GGA-PBE predicts that SnGeSi₂O₈ (Cmmm) ((001) in-plane biaxial strain of -1.6%) has a volume of 9.4 Å³ per atom.
GGA-PBEsol gives HfSnO₄ (hafnium tin oxide) (Cmmm) ((001) in-plane biaxial strain of +1%) a volume of 12.7 Å³ per atom.
optB88-vdW gives cubic BaZrO₃ ((111) in-plane biaxial strain of -1%) a volume of 15.0 Å³ per atom. Measurements on unstrained BaZrO3 (Pm-3m) find a volume of 14.73 Å³/atom (diffraction).
DFT-LDA gives TiO₂(B) (C2/m) a volume of 11.5 Å³ per atom. In the lab, TiO2 (P42/mnm) shows a volume of 10.39 Å³/atom (300 K, diffraction).
GGA-PBE predicts that the W-Al compound WAl₂ (Cmmm) has a volume of 15.4 Å³ per atom.
GGA-PBE predicts that YPb₂TaO₆ (yttrium lead tantalum oxide) (P4/mmm) has a volume of 15.0 Å³ per atom.
PBEsol+D3 gives rutile MgF₂ (P4₂/mnm) (+0.8% axial strain in the [110] direction) a volume of 10.9 Å³ per atom. Experiment gives unstrained MgF2 (P42/mnm) a volume of 10.88 Å³/atom (diffraction).
WC predicts that Rb2K3Cl5 (C2/m) (-1.2% biaxial strain in the (010) plane) has a volume of 26.4 Å³ per atom.
GGA-PBE predicts that RuNiSnSi (ruthenium nickel tin silicide) (Pmn2₁) has a volume of 16.0 Å³ per atom.
PET-MAD-S 1.6 (machine-learned potential) predicts that Zr2PtNiSn2 (R3m) (+1.5% uniaxial strain along [1-100]) has a volume of 20.5 Å³ per atom.
GGA-PBE predicts that chalcopyrite LiInTe2 (I-42d) (+1.5% biaxial strain in the (001) plane) has a volume of 34.3 Å³ per atom.
GGA-PBEsol gives HfTi3N2 (Pmn21) (+1.2% biaxial strain in the (001) plane) a volume of 12.9 Å³ per atom.
GGA-PBEsol predicts that SrHfRu₄Si₄ (strontium hafnium ruthenium silicide) (C2/m) ((010) in-plane biaxial strain of +1.6%) has a volume of 16.4 Å³ per atom.
PBE+D3(BJ) gives HfZrS₂Se₂ (P-3m1) ((0001) in-plane biaxial strain of +1%) a volume of 23.3 Å³ per atom.
SCAN gives delta-HfN (external pressure of 3 GPa) a volume of 11.2 Å³ per atom. In the lab, HfN (Fm-3m) at ambient pressure shows a volume of 11.53 Å³/atom (diffraction).
DFT-LDA gives Sc₂GaAlO₆ (scandium gallium aluminum oxide) (P-6m2) (external pressure of 8 GPa) a volume of 10.0 Å³ per atom.